Simulation summary

DD-r2SCANH predicts that Bi2Sb2SSeTe4 (space group Cm, No. 8) has a theoretical minimum vertical band gap of 0.755 eV. r2SCAN+SOC gives RhAl3S6 (space group R-3, No. 148) a theoretical minimum vertical band gap of 1.326 eV. evGW@r2SCAN gives NaAuICl (space group R3m, No. 160) a theoretical minimum vertical band gap of 5.914 eV. mBJ gives GeO2 (space group Ama2) a theoretical minimum vertical band gap of 6.516 eV. Experimentally, GeO2 (rutile, P42/mnm) has an optical gap of 5.35 eV (direct-allowed transition). r2SCANh predicts that 1T-hafnium diselenide (space group P-3m1, No. 164) (+3.6% shear strain between [1-100] and [11-20]) has a theoretical minimum vertical band gap of 2.040 eV. As measured, unstrained HfSe2 (1T, P-3m1) has a smallest direct gap of 2.02 eV (reflectivity). hybrid DFT (HSE06) gives Ba2Y2O5 (space group C2/m, No. 12) a theoretical minimum vertical band gap of 4.550 eV. CAM-B3LYP gives Cs3KRb2Au3Br3 (space group Cm, No. 8) a theoretical minimum vertical band gap of 5.856 eV. DD-RSH-CAM predicts that Y2ZnGeO6 (space group R-3) has a theoretical minimum vertical band gap of 7.208 eV.